Calculated properties

* Ag2Cl4LiNa [Pmm2, #25]: PET-MAD-S 1.6 (machine-learned potential) E_f -1.36 eV/atom
* rhombohedral indium sesquioxide: DFT-PBEsol E_f -1.66 eV/atom [expt.: formation enthalpy = -925.92 kJ/mol (α, 298 K)]
* MnP-type platinum monogermanide: DFT-PBE (remark: doubtful: it includes the strain energy of another functional's geometry) E_f -0.46 eV/atom [expt.: formation enthalpy = -90.79 kJ/mol (direct synthesis calorimetry)]
* niobium digermanide (NbGe2) [I4/mmm, #139]: DFT-PBE (remark: doubtful: it includes the strain energy of another functional's geometry) E_f -0.26 eV/atom [expt.: NbGe2 (P6222): formation enthalpy = -20.8 kcal/mol (298 K)]